Simulation summary

## AgCrZr₂ (P4/mmm, tetragonal), (001) plane strained biaxially by -2%
rSCAN results
calculated bandgap energy: 0.00 eV

## TaV2Rh3Ni6 (C2/m), +3% biaxial strain in the (100) plane
HISS results
calculated bandgap energy: 0.00 eV

## Ca3GeO5 (P-43m), -1.5% biaxial strain in the (001) plane
vdW-DF2 results
calculated bandgap energy: 2.28 eV

## AgPd₃AuNi (P6̄m2, hexagonal)
DFT (PBEsol) results
calculated bandgap energy: 0.00 eV

## SnNi₃ (P6₃/mmc, hexagonal)
AM05 results
calculated bandgap energy: 0.00 eV
expt.: band gap = 0 eV (metallic, no gap)

## Zn₃Mn₂Zr (P4/mmm, tetragonal), -3% biaxial strain in (001), no Poisson relaxation
r2SCAN meta-GGA results
calculated bandgap energy: 0.00 eV

## NaDyO2 (R-3m)
HSE06 hybrid DFT results
calculated bandgap energy: 0.00 eV

## CuAu (Pm3̄m, cubic), (001) plane strained biaxially by -1.2%
r2SCAN meta-GGA results
calculated bandgap energy: 0.00 eV

## MoSi2-type AlCr₂, uniaxial [100] strain of +2%, laterally clamped
MS-B86bl results
calculated bandgap energy: 0.00 eV

## MoO₂ (Pa3̄, cubic)
HSEsol results
calculated bandgap energy: 0.00 eV

## CuSiAsS (R3m)
DFT (PBEsol) results
remark: doubtful: the gap is so narrow that the bands may be crossed or inverted
calculated bandgap energy: 0.13 eV

## Ti₄Sn₃SrO₁₂ (Amm2, orthorhombic)
HSE06 hybrid DFT results
calculated bandgap energy: 2.37 eV

## C₅H₉NO₆S (P1̄, triclinic), +1.5% [001] uniaxial strain
DFT-LDA results
calculated bandgap energy: 2.95 eV

## CoTi₃Sn₃SeS (P6̄, hexagonal)
SG4 results
calculated bandgap energy: 0.00 eV

## Al₃Ir₄Fe (P4/mmm, tetragonal)
HSE06 hybrid DFT results
calculated bandgap energy: 0.00 eV

## full-Heusler SnNi₂Hf (Fm3̄m, cubic)
HSE06 hybrid DFT results
calculated bandgap energy: 0.00 eV
expt.: band gap = 0 eV (Heusler, a metal, no gap)

## V2SiGe (Fm-3m), at 12 GPa
r2SCAN meta-GGA results
calculated bandgap energy: 0.00 eV

## Cu3InS6 (Cmmm)
DFT (PBEsol) results
calculated bandgap energy: 0.00 eV

## Al₈Ga₂P₄Sb₅As (C2, monoclinic), (001) plane strained biaxially by +1%
M06 results
calculated bandgap energy: 1.86 eV

## RuMg₂H₆ (Fm3̄m, cubic), pressurized to 3 GPa
HSE06 hybrid DFT results
calculated bandgap energy: 4.60 eV

## AlIn₆Sb₇ (R3m, rhombohedral)
BEEF-vdW results
calculated bandgap energy: 0.00 eV

## Ni₂La₂O₅ (C2/c, monoclinic), pressurized to 6 GPa
HSE06 hybrid DFT results
calculated bandgap energy: 2.02 eV

## hexagonal WO3 (P6/mmm), +3.38% shear strain between [1-100] and [0001]
DD-PBE0 results
calculated bandgap energy: 1.49 eV
expt.: WO3 (hexagonal, P6/mmm): band gap = 2.74 eV (nanostructure, UV-vis diffuse reflectance)

## CoGaAl2 (Cmcm)
optB88-vdW results
calculated bandgap energy: 0.00 eV